* wurtzite InAs (P63mc): r2SCAN+rVV10 atomic volume 28.2 Å³/atom; vs measured: InAs (F-43m): volume = 27.79 Å³/atom (diffraction)
* Nb3Mn3YGe6 (P6mm, hexagonal), +1.6% (0001) biaxial strain: DFT (PBEsol) near-Fermi-level density of states (DOS, window half-width ≈ 0.4 eV) 0.515 states/eV per atom, spin polarisation in the vicinity of the Fermi level 7.13 %, largest atomic spin magnetic moment 2.067 μ_B, strain-induced change in total energy 7.146 meV atom⁻¹, mean biaxial stress (tension positive) 4.311 GPa
* AuLi3Cl4 (I4/mmm, tetragonal): PET-MAD-S 1.6 (machine-learned potential) atomic volume 18.9 Å³/atom
* SnHfTe4 (I-4, tetragonal), +1.2% (001) biaxial strain: optB88-vdW conduction-band effective mass 0.64 m0
* Cu5Ni2 (C2/m, monoclinic), -3% (001) biaxial strain: PW91 near-Fermi-level density of states (DOS, window half-width ≈ 0.2 eV) 0.590 states/eV per atom, strain-induced change in total energy 15.08 meV atom⁻¹, mean biaxial stress (tension positive) -7.777 GPa
* SnCoAg2 (Fm-3m, cubic): DFT (PBE) (remark: doubtful: the run may have ended in a false, metastable or unconverged electronic or spin state) magnetic moment per atom 0.41 μB/atom
* SnPb (R-3m, rhombohedral), +3% (10-10) biaxial strain: DFT (PBE) (remark: doubtful) strain-induced change in total energy 1.944 meV atom⁻¹
* Zn2SeTe (P-6m2, hexagonal), cell parameters taken from Mn2SeTe: PW91 computed Eg 0.00 eV; vs measured: unstrained ZnSe0.5Te0.5 (alloy, F-43m): band gap = 2.12 eV